Computed values

θ-MnN [I4/mmm] by r²SCAN => volume 9.2 Å³/atom
trigonal Se [P3121], -0.8% biaxial strain in the (11-20) plane by r2SCAN+D3(BJ) => volume 26.9 Å³/atom [experiment: unstrained Se (P3121): volume = 27.26 Å³/atom (diffraction)]